* Cd3Sn3SSe5 in P3m1: SevenNet-l3i5+D3(BJ) (machine-learned potential) mean atomic volume 31.8 Å^3/atom
* Mg2PbSbBr3 in P4/mmm, pressurized to 1 GPa: DFT (LDA) mean atomic volume 27.6 Å^3/atom
* Y8O8STe3 in P4/mmm: DFT-PBEsol mean atomic volume 18.1 Å^3/atom
* wurtzite InN in P63mc: DFT-PBE mean atomic volume 16.0 Å^3/atom; vs experimental value: volume = 15.39 Å³/atom (diffraction)
* ordered Ga0.5In0.5P0.25Sb0.75 in R3m: DFT-PBE mean atomic volume 31.2 Å^3/atom
* cubic BaSnO3 in Pm-3m, starting from the Pm-3m structure: MACE-MPA-0+D3(BJ) (machine-learned potential) mean atomic volume 14.4 Å^3/atom; vs experimental value: volume = 13.87 Å³/atom (diffraction)
* ordered Sn0.25Ge0.25Si0.5O2 in P3, +1.6% (0001) biaxial strain: DFT-r2SCAN mean atomic volume 18.3 Å^3/atom
* YPt2AlP in P4/nmm: SevenNet-0 (machine-learned potential) mean atomic volume 18.6 Å^3/atom
* Ti in Im-3m, at 1.5 GPa: EAM (force field) mean atomic volume 16.6 Å^3/atom; vs experimental value: Ti (Im-3m) at ambient pressure: volume = 17.68 Å³/atom (298 K, diffraction)
* InAl3Sb4 in R3m: PET-OMAD-S (machine-learned potential) mean atomic volume 30.4 Å^3/atom
* BaPbZrHfO6 in P4mm: SevenNet-0 (machine-learned potential) mean atomic volume 15.0 Å^3/atom
* Ba2ScGaO4F2 in I4/mmm: DFT (LDA) mean atomic volume 13.1 Å^3/atom
* HfTi3VN5 in Cm, +1% (100) biaxial strain: DFT-PBE mean atomic volume 10.1 Å^3/atom
* β-FeB in Pnma, -2% (001) biaxial strain: DFT-PBE mean atomic volume 7.8 Å^3/atom; vs experimental value: unstrained FeB (Pnma): volume = 8.23 Å³/atom (300 K, diffraction)
* LuTaO4 in P-4m2: DFT-PBEsol mean atomic volume 10.9 Å^3/atom; vs experimental value: LuTaO4 (P2/c): volume = 11.92 Å³/atom (diffraction)
* Te in Pm-3m, -2% (001) biaxial strain: rSCAN mean atomic volume 31.6 Å^3/atom; vs experimental value: unstrained Te (P3121): volume = 33.94 Å³/atom (diffraction)
* ordered ZrGa1.5Al1.5 in I-4m2, -1.6% (001) biaxial strain: PET-OMAD-S (machine-learned potential) mean atomic volume 16.4 Å^3/atom
* As2AlB3N6 in P3m1, pressurized to 8 GPa: PBE+D3(BJ) mean atomic volume 9.6 Å^3/atom
* MgScYO4 in Aem2, pressurized to 6 GPa: PET-OMat-S (machine-learned potential) mean atomic volume 11.6 Å^3/atom
* layered hexagonal AlN, -2.4% uniaxial deformation along [0001]: DFT-PBE mean atomic volume 9.8 Å^3/atom; vs experimental value: unstrained AlN (P63mc): volume = 10.43 Å³/atom (diffraction)
* ordered Cd0.75Zn0.25S0.5Se0.5 in R3m, +3% (11-20) biaxial strain: DFT-PBEsol mean atomic volume 25.8 Å^3/atom
* ordered GaP0.5As0.5 in P3m1: DFT-r2SCAN mean atomic volume 21.7 Å^3/atom
* SrAl2ZrO6 in R32: rigid-ion Morse (force field) mean atomic volume 10.4 Å^3/atom
* LiBiMoO6 in Imma: r2SCAN+rVV10 mean atomic volume 15.7 Å^3/atom